compound & symmetry & functional & remark & result & experiment \\
\hline
WSSe & R3m, rhombohedral & PET-MAD-S 1.6 (machine-learned potential) & doubtful: it includes the strain energy of another functional's geometry & ΔE$_f$ -0.76 eV per atom & - \\
CsMgCl3 & R-3m & B3LYP & - & calculated lowest direct band-gap energy E$_{dir}$ 7.042 eV & CsMgCl3 (P63/mmc): band gap = 8.5 eV \\
HfZrBa$_2$O$_6$ & P4/mmm, tetragonal & MACE-MPA-0 (machine-learned potential) & - & volume 15.1 A^3/atom & - \\
ordered Cd$_{0.875}$Zn$_{0.125}$S & P3m1, trigonal & DFT (PBEsol) & - & volume 23.9 A^3/atom & - \\